compound & symmetry & case & functional & remark & result & measured \\
\hline
Ti$_3$Al$_2$N$_5$ & C2/m, no. 12 & - & r2SCAN & - & DOS within ~0.4 eV of E$_F$ 0.325 states/eV per atom & - \\
(010) In$_3$Al$_2$P$_4$Sb surface & Cm, no. 8 & 8.2 Å thick layer & PBE & doubtful: it includes the strain energy of another functional's geometry & E$_{surf}$ 0.55 J/m^2 & - \\
M'-YTaO4 & P2/c & (010) surface, 16.3 Å film & HSE06@PBE & - & computed band gap 6.04 eV & YTaO4 (P2/c): optical gap 5.1 eV (at an unstated temperature, from absorption and luminescence, on a powder) \\
Ti$_5$NbRu$_6$ & I4/mmm, no. 139 & - & PBEsol & - & DOS within ~0.4 eV of E$_F$ 0.500 states/eV per atom & - \\